With DFT-LDA, we obtain for L12 Ni3Pd in Pm-3m an average DOS within approximately ±0.4 eV of the Fermi level of 1.526 states/eV per atom, a spin polarization near the Fermi level of -62.50 % and a maximum spin magnetic moment on a single atom of 0.732 Bohr magnetons.
With DFT (PBEsol), we obtain for a (100)-oriented film of RuCo<sub>2</sub> (thickness ≈ 9 Å, indexed as {10-12} in the underlying hexagonal cell) a magnetization M of 0.94 μ_B/atom.
With PBEsol+SOC, we obtain for Zr substituting for Na in NaCu2 in Fd-3m (1 in 8) an average DOS within approximately ±0.4 eV of the Fermi level of 0.379 states/eV per atom.
With DFT-LDA, we obtain for the neutral Sc vacancy (site 1 of 2) in Y<sub>2</sub>Sc<sub>3</sub>N<sub>5</sub> in R-3m, no. 166 (30-atom host supercell, chemical potentials taken from the elemental phases) an energy of formation of 10.30 eV.
Calculations on the (10-10) facet of Hf<sub>3</sub>CN<sub>2</sub> in P-3m1, no. 164 (11.0-Å-thick slab) with DFT-LDA yield a vacuum work function of 3.99 eV.
With HSE06@PBE, we obtain for CdZn<sub>2</sub>O<sub>3</sub> in P6<sub>3</sub>mc, no. 186 a calculated maximum bandgap in the neighbourhood of the Fermi energy of 1.656 eV and a calculated energy separation between the highest filled and lowest empty states of 1.656 eV.
Calculations on Cd3HgTe3S in Cm with HSE06 hybrid DFT (remark: doubtful: it includes the strain energy of another functional's geometry) yield a Cd<sub>3</sub>HgTe<sub>4</sub>–Cd<sub>3</sub>HgS<sub>4</sub> mixing energy (Cm endmembers as reference) of 32.07 meV atom⁻¹.
With DFT (PBEsol), we obtain for Rb<sub>4</sub>HCl<sub>3</sub> in P4/mmm, no. 123 a ΔE<sub>f</sub> of -1.53 eV per atom.
With revPBE, we obtain for the (001) surface of NiWO4 in P2/c (5.0 Å film) an E<sub>vac</sub> − E<sub>CBM</sub> of 5.95 eV.
With DFT (PBE), we obtain for the (100) surface of matlockite (PbFCl) in P4/nmm (10.2 Å film) an ionization potential of 6.43 eV.
With DFT-LDA, we obtain for the (11-20) facet of Ti<sub>2</sub>PtNiGe<sub>2</sub> in R3m, no. 160 (8.1-Å-thick slab) (remark: doubtful: it includes the strain energy of another functional's geometry) a surface energy σ of 2.33 J/m².
With DFT (PBE), we obtain for the neutral As vacancy (next to 1 Al and 3 Ga) in Ga<sub>2</sub>Al<sub>2</sub>PAs<sub>3</sub> in P3m1, no. 156 (32-atom host supercell, chemical potentials taken from the elemental phases) an energy of formation of 3.05 eV.
Calculations on Nb replacing Ta in Mg<sub>2</sub>ScTa in Pmm2, no. 25 (with 25% niobium) with DFT (PBEsol) yield an average DOS within approximately ±0.4 eV of the Fermi level of 0.939 states/eV per atom.
Calculations on Hf<sub>4</sub>Zr<sub>2</sub>C<sub>3</sub>N<sub>3</sub> in C2/m, no. 12 with r2SCAN meta-GGA (remark: doubtful: it includes the strain energy of another functional's geometry) yield a Zr<sub>2</sub>CN–Hf<sub>2</sub>CN mixing energy (C2/m endmembers as reference) of 1.086 meV atom⁻¹.
With PBEsol+D3(BJ), we obtain for P replacing S (site 2 of 2) in Li<sub>2</sub>In<sub>2</sub>SeS<sub>3</sub> in C2, no. 5 (with 16.7% phosphorus) a calculated maximum bandgap in the neighbourhood of the Fermi energy of 0.992 eV and a calculated energy separation between the highest filled and lowest empty states of 0.042 eV.
With DFT (PBE), we obtain for the (100) facet of TiW in P2<sub>1</sub>/m, no. 11 (10.9-Å-thick slab) an average DOS within approximately ±0.2 eV of the Fermi level of 1.278 states/eV per atom.
With DFT-LDA, we obtain for the (100) surface of Ca2SnO4 in Pbam (8.6 Å film) an E<sub>vac</sub> − E<sub>CBM</sub> of 4.02 eV.
With DFT (PBE), we obtain for neutral antisite Mn on the Hg sublattice in CsCl-type MnHg (cell size N<sub>atoms</sub> = 32) an average displacement of first-nearest-neighbor atoms away from the defect site of -0.078 angstrom and a maximum displacement of a host atom from its unrelaxed position of 0.141 angstrom.
Calculations on a sheet of BiAlS3 in P3m1 (2 layers) with r2SCAN+D4 (remark: doubtful) yield an E<sub>vac</sub> − E<sub>CBM</sub> of 3.33 eV.
Calculations on the (10-10) facet of ScAlN<sub>2</sub> in R-3m, no. 166 (5.3-Å-thick slab) with HSE06 hybrid DFT yield an ionization potential of 5.03 eV.
With LDA (VWN), we obtain for H replacing O (next to 1 Ru and 1 Ti) in Ba<sub>2</sub>TiRuO<sub>6</sub> in P4/mmm, no. 123 (with 16.7% hydrogen) an average DOS within approximately ±0.4 eV of the Fermi level of 0.299 states/eV per atom, a net spin magnetization integrated over the cell of 0.000 Bohr magnetons and a maximum spin magnetic moment on a single atom of 0.000 Bohr magnetons.
With optB88-vdW, we obtain for the (010) surface of NiCu5 in Cmmm (21.2 Å film) an average DOS within approximately ±0.2 eV of the Fermi level of 0.384 states/eV per atom.
Calculations on P substituting for O (1-fold site) in MgV2O6 in Amm2 (1 in 24) with DFT (PBEsol) yield a net spin magnetization integrated over the cell of 1 Bohr magnetons and a maximum spin magnetic moment on a single atom of 0.287 Bohr magnetons.
With r2SCAN meta-GGA, we obtain for ST12 Si a volume per atom of 18.3 Å3/atom. In experiments on Si (Fd-3m), the volume is 20.02 Å³/atom (diffraction).